formula & symmetry & case & theory & volume [Å³/atom] & experiment \\
\hline
Sc5Ni & C2/m & - & DFT (r2SCAN) & 21.8 & - \\
Y2Al3Si2 & C2/m & - & hybrid DFT (HSE06) & 19.0 & volume 19.11 Å³/atom (293 K, diffraction) \\
Ti2NiAl3 & Cmmm & - & DFT (r2SCAN) & 14.7 & - \\
VWMoMn & P42/mmc & ε_[001] = -1%, uniaxial & DFT (r2SCAN) & 13.8 & - \\
BaCu2O2 & I41/amd & -1.5% biaxial strain in the (110) plane & hybrid DFT (HSE06) & 16.5 & unstrained BaCu2O2 (I41/amd): volume 16.48 Å³/atom (diffraction) \\
Hf6WSi & Pm-3 & - & DFT-LDA & 18.6 & - \\
monoclinic indium niobate & - & under biaxial strain of -2% in the (001) plane & PET-MAD-S 1.6 (machine-learned potential) & 11.8 & unstrained InNbO4 (P2/c): volume 11.96 Å³/atom (diffraction) \\
Pd3Al & Pm-3m & - & DFT-LDA & 13.9 & - \\
HfTeSe4 & C2/m & - & rev-vdW-DF2 & 26.5 & - \\
gallium antimonide & I-4m2 & - & PET-MAD-S 1.6 (machine-learned potential) & 23.4 & - \\
Cd5Mg2STe6 & Cm & - & DFT (r2SCAN) & 33.1 & - \\
Zr2Te & Cmcm & - & PET-OMat-S (machine-learned potential) & 22.4 & - \\
Ca3Y3As2PS3 & Cm & - & r²SCAN+D3(BJ) & 23.5 & - \\
MgHg2Te3 & P-3m1 & - & DFT (r2SCAN) & 27.9 & - \\
Ga2In2P3As & Cmm2 & ordered Cmm2 structure & GFN1-xTB (tight binding) & 24.2 & - \\
P2-NaCoO2 & P63/mmc & - & AM05 & 9.4 & - \\
BaSnHf2O6 & Fm-3m & - & r²SCAN+rVV10 & 14.2 & - \\
Ca2CuWO6 & C2/m & - & DFT (PBEsol) & 11.8 & - \\
chalcopyrite zinc tin phosphide & I-42d & - & hybrid DFT (HSE06) & 22.7 & - \\
CoAu7Si2 & I4/mmm & - & DFT (r2SCAN) & 17.3 & - \\
CuAgAl2Te4 & C2 & - & DFT-LDA & 28.0 & - \\
PbMg2Se2Te & Immm & ε_[001] = +1.5%, uniaxial & hybrid DFT (HSE06) & 25.9 & - \\
Ta4AuC2As & P-6m2 & under biaxial strain of +1.6% in the (0001) plane & TM & 14.6 & - \\
NGO & Pnma & under biaxial strain of +2% in the (001) plane & DFT (PBEsol) & 11.7 & unstrained NdGaO3 (Pnma): volume 11.44 Å³/atom (diffraction) \\